DFT results

triclinic HfZr$_{3}$O$_{8}$ [P1] by r2SCAN -> mean atomic volume 11.7 A^3/atom
trigonal HfHgTe$_{2}$ [P3m1] by PBEsol -> mean atomic volume 31.2 A^3/atom
CuPt-ordered In$_{2}$AsSb [R3m] by PET-OMAD-S (machine-learned potential) -> mean atomic volume 31.4 A^3/atom
Pt6Al2B [Fm-3m] by PET-MAD-S 1.6 (machine-learned potential) -> mean atomic volume 14.5 A^3/atom
monoclinic H$_{4}$SnAs$_{2}$F$_{2}$ [C2/m] by LDA -> mean atomic volume 14.0 A^3/atom
orthorhombic SnTe [Pnma] by PET-OMat-S (machine-learned potential) -> mean atomic volume 32.9 A^3/atom; vs observed: SnTe (Fm-3m): volume = 31.11 Å³/atom (diffraction)
hexagonal CdSnSSe [P$\bar{6}$m2] by HSE06 -> mean atomic volume 24.1 A^3/atom
tetragonal LaAg$_{2}$Si$_{2}$ [I4/mmm] by PBEsol -> mean atomic volume 19.1 A^3/atom; vs observed: volume = 19.63 Å³/atom (diffraction)
W2Co3Cu [R-3m] by PBEsol -> mean atomic volume 11.8 A^3/atom
HfPdZn4 [P4/mmm] by PET-MAD-S 1.6 (machine-learned potential) -> mean atomic volume 15.2 A^3/atom
monoclinic Rb$_{2}$CaThO$_{4}$ [P2/m], +3.6% biaxial strain in the (010) plane by optB86b-vdW -> mean atomic volume 19.3 A^3/atom
monoclinic Mg$_{4}$Zn$_{2}$S$_{4}$TeSe [Cm] by PBEsol -> mean atomic volume 23.4 A^3/atom
rhombohedral Cd$_{6}$HgSe$_{3}$Te$_{4}$ [R3m] by SevenNet-l3i5+D3(BJ) (machine-learned potential) -> mean atomic volume 32.2 A^3/atom
BaSr5SSe3Te2 [Cm], -2.4% uniaxial strain along [100] by PBEsol -> mean atomic volume 31.6 A^3/atom
rhombohedral Al$_{3}$B$_{2}$P$_{3}$As$_{2}$ [R3m], -0.75% biaxial strain in the (0001) plane by PBEsol -> mean atomic volume 17.4 A^3/atom
tetragonal MgIn$_{2}$SnAs$_{4}$ [I$\bar{4}$2m], at 2 GPa by MACE-MPA-0+D3(BJ) (machine-learned potential) -> mean atomic volume 27.2 A^3/atom